Computed values

According to PET-MAD-S 1.6 (machine-learned potential), YSc4GaN6 in Cmmm (+1.6% biaxial strain in the (010) plane) has a strain-induced change in total energy of 6.561 meV per atom and an average in-plane stress (tensile positive) of 5.427 GPa.

At the DFT (PBEsol) level, Cd2Ca in #139 shows a ΔH_f of -0.27 eV/atom.

At the GFN1-xTB (tight binding) level, silicon in #217 (under uniaxial strain of +3.6% in the [001] direction, other dimensions fixed) shows a strain-induced change in total energy of 10.91 meV per atom and a uniaxial normal stress (compression negative) of 3.890 GPa.

According to DFT-LDA, antiperovskite InSc3N has a D(E) averaged from about 0.2 eV below to about 0.2 eV above E_F of 0.463 states/eV per atom.

According to SCAN, PbMg4SiO8 in #216 has a conduction-band effective mass of 0.28 m0.

At the r2SCAN+D3(BJ) level, alpha-quartz silica in #152 shows a theoretical bandgap of 6.31 eV. Measurements on SiO2 (P3121) find a band gap of 8.9 eV (hexagonal, direct).

According to DFT (PBE), HfZrO4 in P21 (-1.6% biaxial strain in the (100) plane) has a first-shell Hf bond distance (max.) of 2.239 Å and an out-of-plane strain ε_⊥ for the (100) orientation of 1.178 %.

According to DFT (r2SCAN), ZrTa2C3 in #71 has a D(E) averaged from about 0.2 eV below to about 0.2 eV above E_F of 0.276 states/eV per atom.

According to revPBE, CrLu2CaO6 in #148 has a ΔH_f of -2.77 eV/atom.

At the DFT (PBE) level, ZnMgO2 in #160 ((10-10) biaxial strain, ε = -2%) shows a static dielectric constant of 7.6.

At the DFT (r2SCAN) level, Sn2GeSi in C222 shows a D(E) averaged from about 0.2 eV below to about 0.2 eV above E_F of 0.397 states/eV per atom and an average v_F of 11.37 10⁵ m/s.

At the DFT (PBE) level, diamond-cubic Ge in Fd-3m shows a volume per atom of 24.7 Å^3/atom. Experiment gives it a volume of 22.64 Å³/atom (298 K, diffraction).